DFT results

Calculations on C18H10I2N2O4 (space group P21/c) with r2SCAN+D3(BJ) (remark: doubtful: it relaxed to a cell whose proportions differ from the given one's by over 8%) yield a volume of 11.0 Å³/atom. In the lab, it shows a volume of 12.44 Å³/atom (293 K, diffraction).

Calculations on MnRu4Si3 (space group I4/mmm) with MACE-MPA-0 (machine-learned potential) yield a volume of 12.8 Å³/atom.

With MEAM (force field), we obtain for Pt7Cu (space group Fm-3m) (ε_biax = +2% in the (001) plane) a volume of 14.9 Å³/atom. When unstrained Pt7Cu (Fm-3m) is measured, the volume is 14.77 Å³/atom (diffraction).

Calculations on ZrGeO4 (space group Cmmm) with SevenNet-0 (machine-learned potential) yield a volume of 11.5 Å³/atom. Measurements on ZrGeO4 (I41/a) find a volume of 10.41 Å³/atom (diffraction).